mBEEF run on Zr2Se [P-3m1, #164] finished: average volume per atom = 22 Å^3/atom [lab value: Zr2Se (Pnnm): volume 19.91 Å³/atom (diffraction)]